First-principles data

## orthorhombic Ba1 Bi2 Sn1 (Cmcm, no. 63)
PBEsol results
atomic volume: 33.6 Å³ per atom

## TiW2NbO8 (Cmmm)
SevenNet-0 (machine-learned potential) results
remark: doubtful: it relaxed to a cell whose proportions differ from the given one's by over 8%
atomic volume: 12.1 Å³ per atom

## orthorhombic Al2 As1 In1 Sb2 (Imm2, no. 44)
HSE06 results
atomic volume: 28.8 Å³ per atom

## monoclinic Bi2 Ga2 Hf1 Pt4 Zr3 (C2, no. 5)
PET-OMAD-S (machine-learned potential) results
atomic volume: 20.9 Å³ per atom

## MgSiO3 post-perovskite (Cmcm, no. 63)
r²SCAN+rVV10 results
atomic volume: 8.1 Å³ per atom
lab value: MgSiO3 (Pbca): volume 10.42 Å³/atom (diffraction)

## rhombohedral B6 Nb1 W2 (R-3m, no. 166)
r2SCAN results
atomic volume: 8.9 Å³ per atom

## rhombohedral Ba1 Cl1 Sb1 Sr1 (R3m, no. 160)
HSE06 results
atomic volume: 38.0 Å³ per atom

## orthorhombic Ag1 Au2 Cu1 Sn2 (Immm, no. 71)
PET-OMat-S (machine-learned potential) results
atomic volume: 19.8 Å³ per atom

## rhombohedral F6 Pb1 Zn1 (R-3, no. 148)
PET-MAD-S 1.6 (machine-learned potential) results
atomic volume: 13.9 Å³ per atom
lab value: volume 13.86 Å³/atom (diffraction)

## orthorhombic As1 Fe2 P1 Y1 (Fmm2, no. 42)
HISS+SOC results
atomic volume: 14.1 Å³ per atom

## orthorhombic Cl3 I1 Pd1 Rb2 (Amm2, no. 38)
PBEsol results
atomic volume: 34.0 Å³ per atom

## Sn3Ge3Se2S2Te2 (Cm)
PBEsol results
atomic volume: 24.5 Å³ per atom

## monoclinic Mo3 S9 Se1 W2 (Cm, no. 8)
rVV10 results
atomic volume: 18.8 Å³ per atom

## Cs2Zn7CdP2As4 (Fmm2)
PBEsol results
atomic volume: 22.4 Å³ per atom

## orthorhombic Co1 Ni2 Si5 V1 (Imm2, no. 44)
SevenNet-l3i5 (machine-learned potential) results
atomic volume: 13.2 Å³ per atom

## orthorhombic Ca3 O5 S1 (Imm2, no. 44)
HISS results
atomic volume: 14.3 Å³ per atom